DFT-PBE gives Pu2C3-type lanthanum sesquicarbide (+0.8% equibiaxial strain in (001)) a mean atomic volume of 17.4 Å³/atom. Measurements on unstrained La2C3 (I-43d) find a volume of 17.14 Å³/atom (diffraction).